G0W0 from HSE06 run on KY(TeO3)2 in Pnma, geometry: r2SCAN finished: calculated bandgap energy = 5.63 eV
r2SCANh run on orthorhombic yttrium(III) fluoride in Pnma finished: calculated bandgap energy = 9.87 eV
HISS run on antimony telluride iodide in C2/m, structure from r2SCAN with the rVV10 vdW correction finished: calculated bandgap energy = 1.35 eV; vs experimental value: SbTeI (phase not stated): optical gap 1.28 eV (in the basal plane, E perpendicular to c)
optB88-vdW run on Na7Co2O6 in C2/c finished: calculated bandgap energy = 0.00 eV
r2SCANh run on bismuth selenide iodide in Pnma, structure from r2SCAN with the rVV10 vdW correction finished: calculated bandgap energy = 2.29 eV; vs experimental value: band gap 1.32 eV (SbSI type)
HISS run on Sm2Mn3Sb4S12 in C2/m, on the r2SCAN structure (remark: 4f levels left out) finished: calculated bandgap energy = 1.98 eV; vs experimental value: optical gap 1.5 eV
mBJ run on RbSb in P212121, structure from r2SCAN with the rVV10 vdW correction finished: calculated bandgap energy = 1.10 eV; vs experimental value: band gap 0.88 eV
SCAN run on beta-SrCN2 in R-3m finished: calculated bandgap energy = 3.45 eV
r2SCAN run on tetragonal CsPb2Br5 finished: calculated bandgap energy = 3.47 eV; vs experimental value: optical gap 3.8 eV (powder, diffuse reflectance onset)
r2SCAN run on wurtzite-derived Zn2PN3 finished: calculated bandgap energy = 3.12 eV; vs experimental value: band gap 3.7 eV (powder, diffuse reflectance)
PBE0 run on corundum-type Mg4Nb2O9 finished: calculated bandgap energy = 6.14 eV
an optimally tuned hybrid with r2SCAN's spin-orbit coupling run on Cs2Ba3(P2O7)2 in P212121, on the r2SCAN structure finished: calculated bandgap energy = 8.53 eV
revTPSS run on Sr2CaWO6 in P21/c finished: calculated bandgap energy = 3.23 eV; vs experimental value: band gap 3.51 eV (double perovskite, powder, optical gap quoted from earlier work)
r2SCAN0 run on scandium orthoaluminate perovskite finished: calculated bandgap energy = 7.77 eV
HSE06 with spin-orbit coupling run on CsSc(SeO3)2 in Pnma, geometry: r2SCAN finished: calculated bandgap energy = 5.85 eV; vs experimental value: optical gap 5.2 eV (298 K, UV-vis diffuse reflectance)
G0W0 from r2SCAN, plus r2SCAN's shift by spin-orbit coupling run on zinc-blende GaP in F-43m, on the r2SCAN structure finished: calculated bandgap energy = 2.39 eV; vs experimental value: band gap 2.26 eV (zinc blende, indirect)